Calculated properties

r²SCAN run on hexagonal intermetallic TiPdIn in P6_3/mmc, hexagonal, neutral palladium antisite on the titanium site, 36-atom host supercell finished: mean outward displacement of first-shell atoms from the defect site = 0.030 Å, maximum change in position of a host atom = 0.254 Å
GGA-PBEsol run on monoclinic intermetallic Ni8Cu3 in C2/m, monoclinic finished: magnetic moment per atom = 0.35 μB per atom
r2SCAN+rVV10 run on Ag3NbSe2Te2 in Cmm2, Cd substituting for Ag (site 2 of 2), 1 in 12 finished: total magnetization of the cell = 1 Bohr magnetons, maximum site-projected spin moment = 0.362 Bohr magnetons
r²SCAN run on orthorhombic ordered Cd0.75Hg0.25S (010) in Pmn2_1, orthorhombic, 14.3 Å thick finished: surface formation energy = 0.32 J/m2
SCAN+rVV10 run on SrMgAg, (100) film, about 9 Å thick (on the ordered crystal's own axes), with Hg for the outermost Ag finished: work function φ = 3.15 eV
HSE06 run on Pb2SSe in I41/amd, (110) surface, 6.4 Å film finished: calculated energy gap = 0.00 eV [experimental value: bulk PbS0.5Se0.5 (alloy, Fm-3m): band gap 0.33 eV (300 K)]
r²SCAN run on hexagonal TiCrAlC (titanium chromium aluminum carbide) in P-6m2, hexagonal, (11-20) surface plane, 4.4 Å thick finished: density of states N(E) averaged over approximately EF ± 0.2 eV = 0.494 states/eV per atom
GGA-PBEsol run on orthorhombic intermetallic Mn5Fe2Ni3 in Cmmm, orthorhombic finished: magnetic moment per atom = 1.90 μB per atom
GAM run on monoclinic InAgS2O8 in C2/m, monoclinic finished: mean atomic volume = 14.4 Å^3/atom
LDA run on tetragonal CaCuAs (calcium copper arsenide) in I4_1md, tetragonal, (110) surface plane, 4.3 Å thick finished: conduction band minimum below the vacuum level = 3.81 eV
GW (G0W0 from r2SCAN) run on rhombohedral strontium nitride hydride (Sr2NH) in R-3m, rhombohedral, (10-10) surface plane, 5.4 Å thick finished: calculated energy gap = 0.66 eV
WC run on tetragonal Ta4AlSi (tantalum aluminum silicide) in P4/mcc, tetragonal, neutral interstitial boron atom, 24-atom host supercell finished: density of states N(E) averaged over approximately EF ± 0.4 eV = 0.566 states/eV per atom
GGA-PBEsol run on triclinic Ca2MnN3 (calcium manganese nitride) in P-1, triclinic finished: mean atomic volume = 12.9 Å^3/atom
r²SCAN run on rhombohedral BeCd2Zn5Te8 (beryllium cadmium zinc telluride) in R3m, rhombohedral finished: cell length a = 4.353 Å, lattice constant c = 86.08 Å
r²SCAN run on Ag4Cu3 in R3m, neutral Cu interstitial, 28-atom cell, Ag-rich (remark: doubtful: the reference from which the result counts may be unsound) finished: formation energy E_f = 1.53 eV
r²SCAN run on tetragonal intermetallic SrLa3Au4 in P4/mmm, tetragonal finished: cell length a = 5.361 Å, lattice constant c = 7.510 Å
GGA-PBEsol run on cubic NaLaOsH6 (sodium lanthanum osmium hydride) in F-43m, cubic, calcium on the sodium site, on 1 of 8 sublattice sites (remark: doubtful: the moment doesn't fit the electron count, so bands are partly filled on this k-mesh) finished: total magnetization of the cell = 0.687 Bohr magnetons, maximum site-projected spin moment = 0.024 Bohr magnetons
rev-vdW-DF2 run on PtIn5 in I4/mcm, (100) surface, 7.0 Å film finished: density of states N(E) averaged over approximately EF ± 0.2 eV = 0.508 states/eV per atom
r²SCAN run on tetragonal SrTa2Nb2O6 (strontium tantalum niobium oxide) in P4/mmm, tetragonal, molybdenum on the tantalum site, on 1 of 6 sublattice sites finished: density of states N(E) averaged over approximately EF ± 0.4 eV = 0.190 states/eV per atom, spin polarisation near the Fermi level = -7.24 %, total magnetization of the cell = 1.061 Bohr magnetons, maximum site-projected spin moment = 0.756 Bohr magnetons
r²SCAN run on orthorhombic MgNiO3 (magnesium nickel oxide) in Pnma, orthorhombic, (001) surface plane, 4.9 Å thick finished: surface formation energy = 1.47 J/m2
HSE12s run on Hf2TaSSe5, sheet (remark: doubtful) finished: work function φ = 4.96 eV
LDA run on tetragonal intermetallic TiIn3 (100) in I4/mmm, tetragonal, 8.3 Å thick finished: work function φ = 4.48 eV
HSE06 run on Ta4NbGe3 in I4/mcm, (100) surface, 10.1 Å film finished: work function φ = 4.46 eV
PBEsol+SOC run on rhombohedral KNdS2 (potassium neodymium sulfide) in R-3m, rhombohedral finished: magnetic moment per atom = 0.74 μB per atom